{"compound": "SiCH4Br", "space_group": "Pbca", "method": "HSEsol", "calculated direct band gap [eV]": 6.05, "calculated band gap with SOC [eV]": 5.98, "D_calc [g/cm^3]": 1.99, "decomposition energy (negative if stable) [meV atom⁻¹]": 83}
{"compound": "orthorhombic lanthanum lutetium oxide", "method": "DFT-HSE06", "calculated direct band gap [eV]": 6.33, "calculated band gap with SOC [eV]": 6.30, "measured": "optical gap = 5.6 eV (at an unstated temperature, on a single crystal), optical gap = 5.6 eV (perovskite)"}
{"compound": "CdMnI4", "space_group": "C2/m", "method": "DFT-HSE06", "calculated direct band gap [eV]": 3.26}
{"compound": "Mg2Cd2Te3Se", "space_group": "C2", "method": "DFT-HSE06", "calculated direct band gap [eV]": 2.32, "calculated band gap with SOC [eV]": 2.09}
{"compound": "RaSr2O3", "space_group": "P-3m1", "method": "DFT-HSE06", "calculated direct band gap [eV]": 3.99}
{"compound": "Na2Mg2O3", "space_group": "P2_1/c", "method": "DFT-r2SCAN", "calculated direct band gap [eV]": 3.32}
{"compound": "Ir4Si5", "space_group": "P-4c2", "method": "DFT-HSE06", "calculated direct band gap [eV]": 0.71, "calculated band gap with SOC [eV]": 0.66}
{"compound": "BeCdGe2P4", "space_group": "I-4", "method": "DFT-HSE06", "calculated direct band gap [eV]": 2.01, "calculated band gap with SOC [eV]": 1.68, "D_calc [g/cm^3]": 4.08, "decomposition energy (negative if stable) [meV atom⁻¹]": 46}
{"compound": "TlSnPS4", "space_group": "Pna2_1", "method": "HSEsol", "calculated direct band gap [eV]": 2.22, "calculated band gap with SOC [eV]": 2.06, "D_calc [g/cm^3]": 4.66, "decomposition energy (negative if stable) [meV atom⁻¹]": -4, "measured": "TlSnPS4 (orthorhombic): density = 4.61 g/cm³ (X-ray density)"}
{"compound": "Ba3W2O9", "space_group": "R-3c", "method": "DFT-HSE06", "calculated direct band gap [eV]": 5.08}
{"compound": "Ca3Ga4O9", "space_group": "Cmm2", "method": "DFT-HSE06", "calculated direct band gap [eV]": 4.43, "calculated band gap with SOC [eV]": 4.43}
{"compound": "Zn2Sn2AsP3", "space_group": "C2", "method": "DFT-HSE06", "calculated direct band gap [eV]": 1.40, "calculated band gap with SOC [eV]": 1.36, "D_calc [g/cm^3]": 4.75, "decomposition energy (negative if stable) [meV atom⁻¹]": 3}